Calculated properties

[DFT-PBEsol] SrMg2Ag9 (R-3m), neutral Mg vacancy, 48-atom cell: density of states within about 0.4 eV of the Fermi level = 0.343 states/eV per atom
[PBEsol+DMFT] hexagonal AlC2HfNb2 (P6_3/mmc), chromium-for-niobium substitution, 25% Cr-doped: largest lasting moment of a d shell in the paramagnet = 1.605 μB, largest instantaneous moment of a d shell = 2.437 μB
[PET-OMat-S (machine-learned potential)] orthorhombic Fe3Ir (Pmmn): shear modulus (Hill average) = 74.93 GPa, Young's modulus (Hill average) = 205.3 GPa, Poisson's ratio (Hill average) = 0.370, longitudinal speed of sound in a polycrystal = 5.416 km/s, transverse speed of sound in a polycrystal = 2.463 km/s, elastic Debye temperature = 360.1 K
[rVV10] triclinic InS2Sb3Te4 (P1): lattice constant a = 4.253 Å, lattice constant b = 7.378 Å, lattice constant c = 10.23 Å
[DFT (LDA)] orthorhombic C2PtV5 (Immm) (remark: doubtful: it includes the strain energy of another functional's geometry): formation energy = -0.5 eV per atom
[PET-OMat-S (machine-learned potential)] YV2Al4 (I4/mmm): formation energy = -0.4 eV per atom
[DFT-PBEsol] tetragonal N5Ti4 (I4/m), tungsten-for-titanium substitution, 1/16 substitution: density of states within about 0.4 eV of the Fermi level = 0.255 states/eV per atom
[DFT-HSE06] orthorhombic SrSnO3 (strontium tin oxide) (Cmcm), (110) slab, 9.2 Å thick film: calculated band gap = 3.4 eV; vs experiment: bulk SrSnO3 (Pnma): band gap 3.9 eV (powder, 295 K, UV-Vis-NIR reflectance)
[SCAN+rVV10] orthorhombic AlGa5P6 (Pmm2), neutral aluminum-on-phosphorus antisite defect (site 2 of 4), cell size N_atoms = 24 (remark: doubtful: the moment doesn't fit the electron count, so bands are partly filled on this k-mesh): net spin moment of the cell = 0.778 μB, largest spin moment on one atom = 0.065 μB
[DFT-PBEsol] orthorhombic HfPdSi2 (Pmc2_1), (010) slab, 20.9 Å thick film: work function = 3.4 eV
[DFT-PBEsol] tetragonal Li2PtF6 (lithium hexafluoroplatinate(IV)) (P4_2/mnm): volume = 11 Å³ per atom; vs experiment: volume 10.93 Å³/atom (150 K, diffraction)
[PBEsol+SOC] triclinic BiNbO4 (bismuth orthoniobate) (P-1), iron-for-bismuth substitution (7-fold site), 1/4 substitution: net spin moment of the cell = 4.994 μB, largest spin moment on one atom = 3.907 μB, largest orbital moment on one atom, in size = 0.022 μB
[optB86b-vdW] trigonal Ge6HfTi9 (P312), neutral titanium monovacancy (site 4 of 4), 32-atom cell, μ_i = μ_i(pure element) (remark: doubtful: it includes the strain energy of another functional's geometry): formation energy = 2.3 eV
[DFT-PBEsol] hexagonal Hf2Ni12P7 (P-6), tantalum-for-hafnium substitution (15-fold site), 1/4 substitution: density of states within about 0.4 eV of the Fermi level = 0.468 states/eV per atom
[optPBE-vdW] MoWPt6Cu4 (I4/mmm): density of states within about 0.4 eV of the Fermi level = 0.674 states/eV per atom, energy of mixing from MoPt3Cu2 and WPt3Cu2 in the P4/mmm structure = -1.879 meV/atom
[r²SCAN+rVV10] tetragonal Fe2NNiPt (P4/mmm), cobalt-for-iron substitution, 1/12 substitution (remark: doubtful: it includes the strain energy of another functional's geometry): substitution energy = 0.4 eV
[r²SCAN+D3(BJ)] monoclinic AsGePZn (Cc), (010) slab, 3.9 Å thick film: electron affinity = 4.4 eV
[r²SCAN+rVV10] monoclinic CoS3Sb (C2/m), sheet, number of layers: 1: electron affinity = 5.1 eV
[DFT-HSE06] monoclinic Ge4SSe4Sn (Cm), neutral selenium monovacancy (site 4 of 4), 30-atom cell, μ_i = μ_i(pure element) (remark: doubtful: it includes the strain energy of another functional's geometry): formation energy = 1.6 eV
[DFT-r2SCAN] YbRu2P2 (I4/mmm), neutral Ru-on-Yb antisite, 25-atom cell (remark: doubtful: the average over energy may be far from the value at the Fermi level itself, and can even change the other way): density of states within about 0.4 eV of the Fermi level = 1.663 states/eV per atom
[r²SCAN+rVV10] tetragonal Br5ClHfRb2 (I4mm), sulfur-for-bromine substitution (5-fold site), 1/20 substitution: net spin moment of the cell = 1 μB, largest spin moment on one atom = 0.587 μB
[DFT-r2SCAN] hexagonal AsHf2NiP (P6_3/mmc), (10-10) slab, 9.8 Å thick film: density of states within about 0.2 eV of the Fermi level = 0.412 states/eV per atom
[HISS] La3Ru (Pnma): density of states within about 0.4 eV of the Fermi level = 0.787 states/eV per atom
[DFT-PBEsol] Ga2Ir2MgSc, (11-20) film, ~9 Å thick, outermost Ga replaced by Al: calculated band gap = 0.0 eV
[DFT-PBEsol] MnSnSb2O8 (Cmmm) (remark: not the ground state): magnetic moment = 0.4 μB per atom
[DFT-PBEsol] In2SSeTe, neutral indium monovacancy (5-fold site) in a sheet, cell size N_atoms = 35 (remark: doubtful: the cells may differ in a second way, such as a distortion that only some of them made, so their differences needn't come from the stated change): work function = 4.8 eV
[DFT-r2SCAN] cubic At6Cs2LuNa (Fm-3m), neutral astatine monovacancy, 30-atom cell, μ_i = μ_i(pure element): formation energy = 3.4 eV
[DFT-r2SCAN] monoclinic MoNb10 (C2/m): shortest distance between two atoms = 2.788 Å
[DFT-HSE06] tetragonal GaHf5Mn4 (P4/mmm), (110) slab, 8.9 Å thick film: density of states within about 0.2 eV of the Fermi level = 0.563 states/eV per atom, spin polarisation near the Fermi level = -7.44 %, largest spin moment on one atom = 3.987 μB
[DFT-r2SCAN] Rh3Sn (Pm-3m), (111) surface, 9.0 Å film: surface energy = 1.4 J/m²
[r²SCAN+D4] rhombohedral Cd3Se2Te2Zn (R3m), neutral cadmium monovacancy (next to 3 Se and 1 Te), 32-atom cell, μ_i = μ_i(pure element): formation energy = 3.4 eV
[DFT-HSE06] monoclinic C2TaZr2 (C2/c), neutral zirconium monovacancy (site 2 of 2), 30-atom cell, μ_i = μ_i(pure element) (remark: doubtful: it includes the strain energy of another functional's geometry): formation energy = 5.9 eV